DFT results

Q: What does DFT (LDA) give for BaCaNH (space group P6_3mc)?
A: The hole effective mass mh* harmonically averaged over directions is 1.804 m₀.

Q: What does r²SCAN+rVV10 give for WS2 (space group P-6m2) (at 4.5 GPa)?
A: The hole effective mass mh* harmonically averaged over directions is 0.773 m₀.
When WS2 (single-layer 2H, P63/mmc) is measured, the hole mass is 0.45 m_e (monolayer, doped, 85 K, ARPES).